CuCrSe2 (copper chromium diselenide) (R3m, No. 160), (11-20) surface plane, 3.6-Å-thick slab by DFT-LDA (remark: doubtful) => degree of spin polarisation around EF 98.95 %
YAlO3 (yttrium orthoaluminate) (R-3, No. 148) by GGA-PBEsol (remark: doubtful) => me* 0.63 m_0
ScGe2SbTe5 (P3m1), In substituting for Ge (site 2 of 2), 1 in 8 by DFT-LDA => theoretical maximum bandgap in the neighbourhood of the Fermi energy 0.204 eV, theoretical occupied-unoccupied gap 0.000 eV
CrGe2SeS2 (Immm) by r2SCAN meta-GGA => density 4.888 g/cm3, average nearest-neighbour interatomic distance 2.633 Å, cell length a 3.797 Å, b-axis lattice constant 5.365 Å, lattice parameter c 11.35 Å, mean separation ⟨d⟩ between selenium and its 6 closest neighbors 2.714 Å
In4SeS3 (Pm-3m, No. 221) by GGA-PBEsol => theoretical bandgap 0.00 eV
Cu-Ga-Al compound CuGaAl, (110) slab, thickness of about 8 Å, with substitution of the outermost Al by In by GGA-PBEsol => work function φ 4.49 eV
rocksalt gadolinium mononitride(110), 8.7-Å-thick slab by GGA-PBEsol => work function φ 2.43 eV
Si7Ge (P-43m, No. 215) by GGA-PBEsol => aggregate shear-wave velocity VS 4.673 km/s, Debye temperature from elastic wave velocities 563.6 K
GaInTeSe, 2D sheet by GGA-PBE => theoretical bandgap 1.15 eV
Hf-Zr compound HfZr (P-6m2, No. 187), (11-20) surface plane, 6.3-Å-thick slab by GGA-PBEsol => work function φ 3.17 eV
TiS3 (titanium trisulfide) (P21/m, No. 11), 2D sheet, 2-layer slab by r2SCAN+D3(BJ) => CBM depth below vacuum 5.07 eV
Rh-Al compound Rh3Al (P63/mmc, No. 194) by r2SCAN meta-GGA => volume per atom 13.7 Å³/atom
rocksalt titanium monocarbide (Fm-3m, No. 225) by GGA-PBEsol => volume per atom 9.9 Å³/atom; vs experiment: volume = 10.13 Å³/atom (diffraction)
scandium niobium silicide (ScNbSi2) (Pmn21, No. 31), (010) surface plane, 6.9-Å-thick slab by DFT-LDA => theoretical bandgap 0.00 eV
ZrTi2FeNi2 (P21/m), (010) surface, 8.2 Å film by GGA-PBEsol (remark: doubtful) => density of electronic states g(E) within roughly 0.2 eV on either side of the Fermi level 0.824 states/eV per atom
Cd5S4Se (Cm, No. 8) by HSE03 => theoretical maximum bandgap in the neighbourhood of the Fermi energy 1.769 eV, theoretical occupied-unoccupied gap 1.769 eV